Simulation summary

According to PBE, a two-dimensional structure of NbW₃Se₈ has a calculated VBM–CBM gap of 0.00 eV.

At the mBJ level, Li₂SrSiO₄ (P3₁21, #152) (+3.38% shear strain between [11-20] and [1-100]) shows a calculated VBM–CBM gap of 7.19 eV.

At the LDA level, Mn4Hg3Pd (Im-3m) shows a calculated VBM–CBM gap of 0.00 eV.

At the r2SCAN level, YLuSi₂O₇ (C2, #5) (at 3 GPa) shows a calculated VBM–CBM gap of 5.45 eV.

At the PBE level, Nb₂Zr₂TiN₅ (R3̄m, #166) (on the lattice of Hf2Zr2TiN5) shows a calculated VBM–CBM gap of 0.00 eV.

According to HSE06@PBE, body-centered tetragonal ZnO has a calculated VBM–CBM gap of 2.67 eV. Experimentally, ZnO (adamantine, P63mc) has a band gap of 3.3 eV (300 K).

At the HSE06 level, SrRuO₃ (Imma, #74) shows a calculated VBM–CBM gap of 0.00 eV. As measured, SrRuO3 (phase not stated) has a band gap of 0 eV (metallic, no gap).

According to LDA, HfPtSe3Te (P3m1) (+2% biaxial strain in the (0001) plane) has a calculated VBM–CBM gap of 0.00 eV.

At the PBEsol level, ZrMoO₆ (Pmm2, #25) (-3% biaxial strain in the (100) plane, other dimensions held) shows a calculated VBM–CBM gap of 0.00 eV.

At the PBEsol level, ZrRuP (Pnma) (-0.5% uniaxial strain along [001]) shows a calculated VBM–CBM gap of 0.00 eV. Experimentally, unstrained ZrRuP (C37, Pnma) has a band gap of 0 eV (a metal, no gap).

At the revPBE level, NaCl-type ScBi shows a calculated VBM–CBM gap of 0.00 eV.

At the AM05 level, Ga₃AlPAs₃ (Amm2, #38) (+1.6% uniaxial strain along [010]) shows a calculated VBM–CBM gap of 0.55 eV.

At the HSE06@PBE level, RbLaSn₂O₆ (P4/mmm, #123) shows a calculated VBM–CBM gap of 2.97 eV.

According to HSE06+D3(BJ)-ATM, HfZrSn₂S₈ (Pm, #6) (+2% biaxial strain in the (001) plane, other dimensions held) has a calculated VBM–CBM gap of 1.70 eV.

At the GW (G0W0@PBE) level, InCu₂GaO₄ (P3̄m1, #164) shows a calculated VBM–CBM gap of 1.63 eV.

At the GW (G0W0@PBE) level, GeC (F4̄3m, #216) (on the lattice of SiC) shows a calculated VBM–CBM gap of 2.26 eV.

At the PBE0@PBE level, Cs₂NaLaF₆ (Fm3̄m, #225) shows a calculated VBM–CBM gap of 9.36 eV.

According to HSE06@PBE, GaAl2Sb2As (Imm2) (+0.5% biaxial strain in the (001) plane) has a calculated VBM–CBM gap of 1.14 eV.

According to HSE06@PBE, cubic BaSnO₃ (started as Pm-3m) has a calculated VBM–CBM gap of 2.51 eV. When it is measured, the band gap is 3.1 eV (perovskite).

According to PBEsol, K₂TaNbO₆ (R3m, #160) (-1.5% biaxial strain in the (0001) plane) has a calculated VBM–CBM gap of 2.13 eV. Experimentally, unstrained KTa0.5Nb0.5O3 (alloy) has a band gap of 3.6 eV.

According to PBE, Pt₂Si (P6₃/mmc, #194) (at 10 GPa) has a calculated VBM–CBM gap of 0.00 eV.

At the r2SCAN level, TaW₃GeSi₇ (Cm, #8) (+1.5% uniaxial strain along [010]) shows a calculated VBM–CBM gap of 0.00 eV.

According to HSEsol, YScSi₂O₇ (C2, #5) (+1.6% biaxial strain in the (100) plane) has a calculated VBM–CBM gap of 6.63 eV.

According to PBE+D3(BJ), MgGeN₂ (P3m1, #156) (+3% biaxial strain in the (0001) plane, other dimensions held) has a calculated VBM–CBM gap of 0.00 eV. In the lab, MgGeN2 (Pna21) shows a band gap of 4.28 eV (film, optical transmittance).